First-principles data

In experiments on KH (Fm-3m), the volume is 23.15 Å³/atom (diffraction). B1 KH was studied in r²SCAN+D3, where its cell volume per atom equals 22.0 Å³ per atom.
triclinic Hg$_{7}$InS$_{6}$Cl$_{5}$ (space group P-1, #2) was studied in LAK, where its ΔH$_{f}$ equals -0.56 eV/atom.
Experimentally, LaAl3 (P63/mmc) has a = 6.667, c = 4.616 Å (Ni3Sn type, X-ray powder diffraction). Within PBEsol, Ni3Sn-type LaAl3 (space group P63/mmc) is found to have a length of lattice vector a of 6.598 Å and a c lattice constant of 4.599 Å.
As measured, BiSCl (Pnma) has a band gap of 1.89 eV (experimental value quoted from Springer Materials). Within r²SCAN, demicheleite-(Cl) (BiSCl) (space group Pnma, #62) is found to have a theoretical bandgap of 2.23 eV.
In experiments on Cr (Im-3m), the shear modulus is 115 GPa (293 K, isotropic aggregate), the Young's modulus is 279 GPa (300 K, bulk), the Poisson's ratio is 0.21 (293 K), the C11 is 346 GPa (single crystal) and the C12 is 67.8 GPa (bcc, single crystal, 298 K, adiabatic). bcc Cr was studied in MS2, where its isotropic shear modulus equals 146 GPa, its effective isotropic Young modulus Y equals 333 GPa, its Poisson's ratio of a randomly oriented polycrystal equals 0.143, its elastic constant C$_{11}$ equals 396 GPa, its elastic constant C$_{12}$ equals 34.6 GPa and its elastic constant C$_{13}$ equals 34.6 GPa.
When MgWO4 (P2/c) is measured, the bulk modulus is 160 GPa (wolframite, powder, high-pressure x-ray diffraction). wolframite-type MgWO$_{4}$ was studied in r²SCAN+D3, where its K$_{0}$ equals 154 GPa.
In the lab, AgGaS2 (I-42d) shows a Debye temperature of 255 K (T → 0 K). Within OFR2, chalcopyrite AgGaS$_{2}$ (space group I-42d, #122) is found to have a longitudinal velocity of sound of 4.55 km s⁻¹, a transverse sound velocity of 1.99 km s⁻¹ and a characteristic Debye temperature Θ of 239 K.
Within SCAN, HfAu3 (space group Pmmn) is found to have a cell volume per atom of 17.5 Å³ per atom.
Measurements on SmScO3 (Pnma) find a volume of 12.70 Å³/atom (diffraction). perovskite SmScO$_{3}$ was studied in vdW-DF2, where its cell volume per atom equals 13.5 Å³ per atom.
Measurements on FeB (Pnma) find a volume of 8.23 Å³/atom (300 K, diffraction). beta-FeB was studied in HSE06+D3, where its cell volume per atom equals 8.5 Å³ per atom.
Within PBE0, tetragonal K$_{3}$NaSn$_{3}$Se$_{8}$ (space group P4/nbm, #125) is found to have a theoretical smallest valence-to-conduction band separation at the same k-point of 3.16 eV.
Measurements on Ag7AsS6 (P213) find a = 10.475 Å (diffraction). Within HSEsol, argyrodite-type Ag$_{7}$AsS$_{6}$ is found to have a length of lattice vector a of 10.397 Å.
As measured, CdIn2S4 (Fd-3m) has a band gap of 2.3 eV (spinel). Within HSE06 with spin-orbit coupling, CdIn2S4 (space group Fd-3m) (on the r2SCAN structure) is found to have a theoretical bandgap of 2.21 eV.
In the lab, TiPd (Pmma) shows a = 4.56 Å (powder, X-ray diffraction, on the paper's own axes). Within B3LYP, α-TiPd is found to have a length of lattice vector a of 4.563 Å, a b-axis length of 2.871 Å and a c lattice constant of 4.921 Å.
blue bronze K$_{3}$Mo$_{10}$O$_{30}$ was studied in PBE+D3, where its ΔH$_{f}$ equals -2.00 eV/atom.
Measurements on CaF2 (Fm-3m) find a static permittivity of 6.81 (fluorite). fluorite CaF$_{2}$ was studied in RPBE, where its static dielectric constant κ equals 10.2.